We ran GGA-PBE on C15 NaPt2 (space group Fd-3m) (remark: without LO-TO splitting) and found that its highest phonon wavenumber at q = 0 (without LO–TO splitting) is 232 cm-1.

When hexagonal close-packed Ru ((0001) in-plane biaxial strain of +2%) is calculated with LDA (remark: without LO-TO splitting), the highest phonon wavenumber at q = 0 (without LO–TO splitting) is 281 cm-1.

When Ba2SrSO6 (space group Fm-3m) is calculated with PET-MAD-S 1.6 (machine-learned potential) (remark: without LO-TO splitting), the highest phonon wavenumber at q = 0 (without LO–TO splitting) is 756 cm-1.

When ilmenite-type SnZnO₃ (space group R3̄, #148) ((0001) in-plane biaxial strain of +3%) is calculated with GGA-PBEsol (remark: without LO-TO splitting), the highest phonon wavenumber at q = 0 (without LO–TO splitting) is 572 cm-1.

We ran GGA-PBE on NbRb₃O₈ (space group I4̄2m, #121) (lattice parameters set to K₃NbO₈ values) (remark: without LO-TO splitting) and found that its highest phonon wavenumber at q = 0 (without LO–TO splitting) is 893 cm-1. Experiment gives unstrained NbRb3O8 (I-42m) a highest zone-centre phonon of 838 cm⁻¹ (powder, Raman).

When ZnSiN₂ (space group R3m, #160) (-2.25% uniaxial deformation along [112̄0], cell otherwise fixed) is calculated with GGA-PBEsol (remark: without LO-TO splitting), the highest phonon wavenumber at q = 0 (without LO–TO splitting) is 1018 cm-1.

We ran PET-OMat-S (machine-learned potential) on zinc-blende InAs (space group F-43m) (+2% biaxial strain in the (001) plane, other dimensions held) (remark: without LO-TO splitting) and found that its highest phonon wavenumber at q = 0 (without LO–TO splitting) is 188 cm-1. In the lab, unstrained InAs (zincblende, F-43m) shows a highest zone-centre phonon of 217.4 cm⁻¹ (300 K, polarized micro-Raman).

When Ti₂NiZnO₆ (space group R3, #146) is calculated with rigid-ion Morse (force field) (remark: without LO-TO splitting), the highest phonon wavenumber at q = 0 (without LO–TO splitting) is 800 cm-1.

We ran r²SCAN on Zn2SSe (space group P3m1) (+2% biaxial strain in the (0001) plane, other dimensions held) (remark: without LO-TO splitting) and found that its highest phonon wavenumber at q = 0 (without LO–TO splitting) is 292 cm-1.

We ran GGA-PBEsol on ScSi₂TaO₈ (space group I4̄m2, #119) ((110) in-plane biaxial strain of +0.75%) (remark: without LO-TO splitting) and found that its highest phonon wavenumber at q = 0 (without LO–TO splitting) is 1019 cm-1.

When TiZr₂Pb₃O₉ (space group Amm2, #38) is calculated with GGA-PBEsol (remark: without LO-TO splitting), the highest phonon wavenumber at q = 0 (without LO–TO splitting) is 766 cm-1.

When WSe₃ (space group Pm3̄m, #221) is calculated with GGA-PBEsol (remark: without LO-TO splitting), the highest phonon wavenumber at q = 0 (without LO–TO splitting) is 246 cm-1.